Computed values

When tetragonal Rh1 Sn1 Sr1 (space group #129) (+3% uniaxial strain parallel to [110]) is calculated with DFT-HSE06, the density of states within about 0.2 eV of the Fermi level is 0.673 states/eV per atom, the energy relative to the unstrained cell is 7.354 meV/atom and the uniaxial stress, positive in tension is 1.979 GPa.
We ran DFT-HSE06 on tetragonal As1 Au1 (space group #139) and found that its calculated band gap is 0.00 eV.
When hexagonal Cu1 Si1 Sr1 (space group #187) is calculated with DFT-PBEsol, the calculated band gap is 0.00 eV.
We ran DFT-r2SCAN on hexagonal Ag1 Bi1 Mg1 (space group #186) (remark: without LO-TO splitting) and found that its top optical phonon is 172 cm⁻¹.
We ran DFT-PBEsol on monoclinic C3 Nb2 W1 (space group #8) and found that its longitudinal speed of sound in a polycrystal is 7.269 km/s, its transverse speed of sound in a polycrystal is 4.017 km/s and its elastic Debye temperature is 599.8 K.
We ran DFT-HSE06 on tetragonal Cl2 Fr2 K2 O1 (space group #139) and found that its energy of formation is -1.58 eV per atom.
We ran TM on Mg2Si (space group Fm-3m) (-1% biaxial strain in the (111) plane) and found that its energy relative to the unstrained cell is 1.905 meV/atom and its mean in-plane stress, positive in tension is -1.482 GPa.
When α-vanadium pentoxide (space group #59) is calculated with optB88-vdW, the volume is 12.7 Å³ per atom. Experiment gives it a volume of 12.80 Å³/atom (292 K, diffraction).
When In2SiGeO7 (space group P21) is calculated with DFT-HSE06 (remark: doubtful: the cell and its end members may not have kept one structure), the energy of mixing from In2Si2O7 and In2Ge2O7 in the P21/c structure is 5.085 meV/atom.
When In2Ga3As2Sb3 (space group R3m) is calculated with r2SCAN0, the calculated band gap is 0.51 eV.
When Na3H2At (space group I4/mmm) (+2% biaxial strain in the (001) plane) is calculated with DFT-r2SCAN, the volume is 21.8 Å³ per atom.
We ran DFT-r2SCAN on trigonal Si2 Sn1 (space group #156) (+3.6% (0001) biaxial strain, out-of-plane dimension fixed) and found that its mean distance to the nearest neighbour is 2.524 Å, its shortest distance from Sn to its first shell of neighbours is 2.617 Å and its longest distance from Sn to its first shell of neighbours is 2.640 Å.